DFT results

Crystal  Symmetry  Case  Theory  Atomic volume [Å3/atom]  lab value
BaSrZrTiO6  No. 25  +1.5% uniaxial strain along [001]  vdW-DF-C09  13  -
ZnNb2Se6  No. 136  -  MACE-MPA-0 (machine-learned potential)  24  -
GaAl2N3  P3m1  -0.5% biaxial strain in the (0001) plane  DFT-PBE  11  -
In2Ga3P2As3  No. 44  -3% uniaxial strain along [001]  DFT-PBEsol  23  -
gamma′-Ni3Al  Pm-3m  -  RPBE  12  -
Ga2NP  No. 156  -1.5% biaxial strain in the (0001) plane  DFT (LDA)  15  -
Ge2SiC  No. 160  at 12 GPa  MACE-MPA-0 (machine-learned potential)  14  -
Al2PAs  Cm  -  GFN1-xTB (tight binding)  21  -
Ag  -  -  GFN1-xTB (tight binding)  19  volume 16.87 Å³/atom (diffraction)
CsSnI2Br perovskite  No. 123  -  DFT-PBEsol  44  -
ZnSe  No. 225  -  DFT-PBEsol  18  ZnSe (F-43m): volume 22.55 Å³/atom (diffraction)
VMoSi4  No. 22  -  MACE-MPA-0 (machine-learned potential)  13  -